First-principles data

cubic WNa₂O₄ by GGA-PBEsol -> ΔHf -2.17 eV/atom; vs measured: formation enthalpy = -1546.8 kJ/mol, or -2.2903 eV/atom (cubic, 298 K)
Fe2RhCo in Cmcm by MACE-MPA-0 (machine-learned potential) -> ΔHf -0.03 eV/atom
ordered Ta₀.₅Nb₀.₅P₂ in Cm by PET-MAD-S 1.6 (machine-learned potential) -> ΔHf -0.76 eV/atom
ordered Mg₀.₅Zn₀.₅Ge₀.₅Si₀.₅O₃ in R3 by WC (remark: doubtful: it includes the strain energy of another functional's geometry) -> ΔHf -2.21 eV/atom
ordered Sn₀.₂₅Ge₀.₅Si₀.₂₅O₂ in Pm by MACE-MPA-0 (machine-learned potential) -> ΔHf -1.98 eV/atom
ordered Ta₀.₅Nb₀.₅C in P6̄m2 by PET-OMAD-S (machine-learned potential) -> ΔHf -0.44 eV/atom
ordered ZnSe₀.₅S₀.₅ in Pmn2₁ by GGA-PBEsol -> ΔHf -0.74 eV/atom
Ge₃N₄ in I4̄3d by GGA-PBE (remark: doubtful: it includes the strain energy of another functional's geometry) -> ΔHf 0.08 eV/atom; vs measured: Ge3N4 (phase not stated): formation enthalpy = -15.1 kcal/mol (298 K)
Ta₂Y₃La₃O₁₄ in Pm by TPSS (remark: doubtful: it includes the strain energy of another functional's geometry) -> ΔHf -3.45 eV/atom
Ni₆PtPdCo₆Fe₂ in I4̄2m by GGA-PBEsol -> ΔHf -0.01 eV/atom
PtHfGe₂ in Pmn2₁ by BLYP (remark: doubtful: it includes the strain energy of another functional's geometry) -> ΔHf -0.34 eV/atom
RuCoNbTi in Imma by GGA-PBEsol -> ΔHf -0.33 eV/atom
GaAlIn₄N₆ in Cm by PBE+D3(BJ) (remark: doubtful: it includes the strain energy of another functional's geometry) -> ΔHf -0.29 eV/atom
TiVC2 in R-3m by MACE-MPA-0 (machine-learned potential) -> ΔHf -0.71 eV/atom
SnPb₃O₄ in Pm by DFT-LDA (remark: doubtful: it includes the strain energy of another functional's geometry) -> ΔHf -1.39 eV/atom
GaAlNAs in Pm by GGA-PBEsol -> ΔHf -0.49 eV/atom
ordered GaAs₀.₇₅Sb₀.₂₅ in Pmm2 by rSCAN (remark: doubtful: it includes the strain energy of another functional's geometry) -> ΔHf -0.39 eV/atom
CdCu₂Li in P6₃/mmc by GGA-PBE (remark: doubtful: it includes the strain energy of another functional's geometry) -> ΔHf -0.01 eV/atom
WHfO₄ in Cmmm by DFT-LDA (remark: doubtful: it includes the strain energy of another functional's geometry) -> ΔHf -2.91 eV/atom
cubic SrF₂ in Fm3̄m by GGA-PBE (remark: doubtful: it includes the strain energy of another functional's geometry) -> ΔHf -3.93 eV/atom; vs measured: formation enthalpy = -1216.3 kJ/mol (298 K)
PtAs₂ in P3̄m1 by r²SCAN -> ΔHf -0.20 eV/atom; vs measured: PtAs2 (Pa-3): formation enthalpy = -175.7 kJ/mol (powder, 298 K, torsion effusion decomposition pressures)
scheelite-type ThGeO₄ by DFT-LDA (remark: doubtful: it includes the strain energy of another functional's geometry) -> ΔHf -3.17 eV/atom
ordered Sb₂Se₂.₅S₀.₅, two-dimensional (2D) nanosheet by DFT-LDA -> ΔHf -0.20 eV/atom
ZnSn₃O₄ in Pmm2, two-dimensional (2D) nanosheet, 1L by LAK (remark: doubtful: it includes the strain energy of another functional's geometry) -> ΔHf -1.38 eV/atom
beta-LiAsSe₂ by PET-MAD-S 1.6 (machine-learned potential) -> ΔHf -0.64 eV/atom
CoFeMoCr₃B₄ in Pm by GGA-PBEsol (remark: doubtful: it includes the strain energy of another functional's geometry) -> ΔHf -0.44 eV/atom
Pd₆Si₂Ge in P6̄ by PW91 (remark: doubtful: it includes the strain energy of another functional's geometry) -> ΔHf -0.61 eV/atom
ordered AlAs₀.₇₅Sb₀.₂₅ in R3m by GGA-PBE -> ΔHf -0.38 eV/atom
TiVO4 in Cmmm by DFT-LDA (remark: doubtful: it includes the strain energy of another functional's geometry) -> ΔHf -3.16 eV/atom
wurtzite AlN in P6₃mc by GGA-PBE (remark: doubtful: it includes the strain energy of another functional's geometry) -> ΔHf -1.46 eV/atom; vs measured: formation enthalpy = -318.4 kJ/mol, or -1.65 eV/atom (wurtzite, 300 K)
Mg₈S₃O₅ in C2 by r²SCAN (remark: doubtful: it includes the strain energy of another functional's geometry) -> ΔHf -2.27 eV/atom
corundum-type In₂O₃ by PBE+D3 (remark: doubtful: it includes the strain energy of another functional's geometry) -> ΔHf -1.59 eV/atom; vs measured: formation enthalpy = -1.9193 eV/atom (α, 298 K)